First-principles data

Q: What does r²SCAN give for the rhombohedral La₂Pt₃Ge (0001) surface (space group R3̄m)?
A: The surface energy per unit area is 0.99 J/m².

Task: estimate the r²SCAN+rVV10 result for tetragonal Sr₁₀Bi₄O₃ (space group I4/mmm).
Answer: net spin moment 0.00 μB/atom

Task: estimate the r²SCAN result for trigonal InSiSe₃ (space group P3̄1m).
Answer: B0 23 GPa

Q: What does r²SCAN give for tetragonal Ho₂MgGe₂ (space group P4/mbm)?
A: The mass density is 7.59 g/cm³, the ΔE vs. competing phases is -27 meV atom⁻¹ and the DOS at EF is 0.25 per eV per atom.

Q: What does r²SCAN+rVV10 give for orthorhombic La₃BiSe₆ (space group Pnnm)?
A: The B0 is 64 GPa.

Task: estimate the r²SCAN result for the (001) surface of DyNbO4 (space group I41/a).
Answer: surface energy per unit area 1.03 J/m²

In the lab, ZnNiMnO4 (spinel, Fd-3m) shows a saturation moment per atom of 0.124 μB.
Q: What does r²SCAN+U give for ZnNiMnO4 (space group Imma)?
A: The net spin moment is 0.14 μB/atom.

Q: What does r²SCAN give for a Li interstitial defect in monoclinic Y₂(CN₂)₃ (yttrium carbodiimide) (space group C2/m)?
A: The change in cell volume induced by one extra lithium atom is 2.6 Å^3 and the ΔM_tot of the cell on adding one Li atom is 0.00 μB.

Measurements on SrTiO3 (Pm-3m) find a formation enthalpy of -1672.4 kJ/mol (298 K).
Task: estimate the r²SCANh result for tausonite (STO).
Answer: heat of formation -3.48 eV/atom

Task: estimate the r²SCAN result for monoclinic ordered Sr₀.₅Ca₀.₅O₂ (space group C2/m).
Answer: average volume per atom 13.0 A^3/atom

Q: What does the study of adsorption in HSE06 (starting from r²SCAN's structures) give for the cubic barium stannate (2 1 1) surface?
A: The hydrogen adsorption energy calculated with the HSE06 hybrid functional is -0.67 eV.

Task: estimate the r²SCAN+U result for monoclinic CaV₃O₆ (space group P2₁/c).
Answer: net spin moment 0.50 μB/atom

Measurements on Au2O(SeO3)2 (Pba2) find a volume of 14.18 Å³/atom (diffraction).
Q: What does r²SCAN+D4 give for orthorhombic Au₂O(SeO₃)₂ (space group Pba2)?
A: The average volume per atom is 14.5 A^3/atom.

Q: What does r²SCAN+rVV10 give for the monoclinic Sr₃Ga₂As₄ (0 1 0) surface (space group C2/c)?
A: The surface energy per unit area is 0.65 J/m².

Task: estimate the r²SCAN result for rhombohedral CrSiTe₃ (chromium silicon telluride) (space group R3̄).
Answer: sliding energy barrier 0.64 meV/Å^2 and interlayer slip barrier (harder-to-shear interface if there are two) 0.64 meV/Å^2

Q: What does r²SCAN give for tetragonal LiCo₂Ni₅ (space group P4/mmm)?
A: The heat of formation is 0.03 eV/atom.

Q: What does r²SCAN give for the A-site-ordered perovskite SmCu₃Mn₄O₁₂ (3 1 0) surface?
A: The surface energy per unit area is 1.61 J/m².

Task: estimate the HSE result for monoclinic Cs₂SnS₃ (space group C2/m).
Answer: calculated direct gap Eg^dir 3.51 eV and calculated Eg^SOC 3.51 eV

Q: What does r²SCAN give for La2Pt3ZnSi4 (space group P-4m2)?
A: The net spin moment is 0.00 μB/atom.

Task: estimate the r²SCAN result for the hexagonal ErCu₄Be (213̄0) surface (space group P6̄m2).
Answer: surface energy per unit area 1.69 J/m²

Task: estimate the r²SCAN+U result for orthorhombic BaV₆O₁₁ (space group Cmcm).
Answer: B0 188 GPa

Q: What does r²SCANh give for triclinic Be₁₆Ge₈Si₈SbP₃₁ (space group P1)?
A: The calculated VBM–CBM gap is 1.47 eV.

Task: estimate the derived from r²SCAN, and from the RPA on the lowest face (on RPBE's orbitals, with r²SCAN's relaxation) result for antifluorite sodium oxide.
Answer: KIc (Griffith, RPA) 0.263 MPa √m

Task: estimate the r²SCAN+rVV10 result for monoclinic Ba₂O(SeO₄) (space group P2₁/c).
Answer: mass density 4.90 g/cm³, ΔE vs. competing phases 25 meV atom⁻¹ and E_coh 4.82 eV/atom

Q: What does r²SCAN give for tetragonal Fe₅Co₄ (space group I4/mmm)?
A: The mean energy for a set of vacant lattice sites is 1.96 eV.

Q: What does HSE give for tetragonal LiGeBO₄ (space group I4̄)?
A: The calculated direct gap Eg^dir is 7.06 eV and the calculated Eg^SOC is 6.78 eV.

Q: What does HSE06+D3 give for triclinic Pd₈SnSe₁₅O₄₀ (space group P1)?
A: The net spin moment is 0.00 μB/atom.

Task: estimate the r²SCAN result for orthorhombic YRhCd₂ (space group Cmcm).
Answer: net spin moment 0.00 μB/atom

Task: estimate the r²SCAN result for tetragonal Zr₄FeCo (space group I422).
Answer: highest magnetic moment on any atom 1.52 μB, saturation magnetization 0.00 T and absolute DOS spin polarization at EF 0.00 %

Q: What does DFT-LDA give for hexagonal Sc₂MgN (space group P6₃/mmc)?
A: The net spin moment is 0.00 μB/atom.

Task: estimate the r²SCAN result for orthorhombic GdAuAl₂ (space group Cmcm).
Answer: mass density 8.65 g/cm³, ΔE vs. competing phases 15 meV atom⁻¹, E_coh 4.35 eV/atom and DOS at EF 0.24 per eV per atom

Q: What does r²SCAN give for the hexagonal ScPtIn (202̄1) surface (space group P6̄2m)?
A: The surface energy per unit area is 1.32 J/m².